Calculated properties

Crystal  Symmetry  Case  Theory  Remark  Volume [Å^3/atom]  measured
nitratine (NaNO3)  R-3c  +0.5% uniaxial strain along [11-20]  PBE  -  13.2  unstrained NaNO3 (R-3c): volume = 12.48 Å³/atom (293 K, diffraction)
orthorhombic ZrNbSi2  Pmmm, No. 47  at 2.5 GPa  PBE  -  16.7  -
monoclinic NbWTi2O8  P2/m, No. 10  -  PBEsol  -  10.9  -
rhombohedral Al4C2Ge  R3m, No. 160  -  LAK  -  14.3  -
orthorhombic TaNiSi2  Pmm2, No. 25  -  PET-OMat-S (machine-learned potential)  -  14.1  -
hexagonal ordered W0.5Mo0.5Se2  P-6m2, No. 187  +0.8% biaxial strain in the (0001) plane  rev-vdW-DF2  -  20.8  -
hexagonal ordered GaSe0.5S0.5  P-6m2, No. 187  -  PET-OMat-S+D3(BJ) (machine-learned potential)  -  23.0  -
monoclinic Ag2PbO2  C2/c, No. 15  -3% biaxial strain in the (001) plane  CHGNet 0.3.0 (machine-learned potential)  -  18.0  unstrained Ag2PbO2 (C2/c): volume = 17.30 Å³/atom (diffraction)
galena (PbS)  Fm-3m, No. 225  +1% uniaxial strain along [110]  PET-OMAD-S (machine-learned potential)  -  25.8  unstrained PbS (Fm-3m): volume = 25.98 Å³/atom (200 K, diffraction)
tetragonal Hf2ZrSi2N5  I4/mmm, No. 139  -  PET-OMat-S (machine-learned potential)  -  10.9  -
HfZrO4  R-3m  -  LAK  -  11.1  -
cubic NiO  -  -  r2SCAN  not the ground state  9.2  volume = 9.08 Å³/atom (diffraction)
tetragonal MgPbZn2Te4  P-4m2, No. 115  -  PBE+D3(BJ)  -  33.6  -
rhombohedral FeNi  R-3m, No. 166  -  EAM (force field)  -  11.2  FeNi (P4/mmm): volume = 11.49 Å³/atom (diffraction)
orthorhombic FeCoB2  Pmn21, No. 31  -0.5% biaxial strain in the (010) plane  SevenNet-0 (machine-learned potential)  -  7.8  -
cubic WRuSi  F-43m, No. 216  -  MACE-MPA-0 (machine-learned potential)  -  16.7  -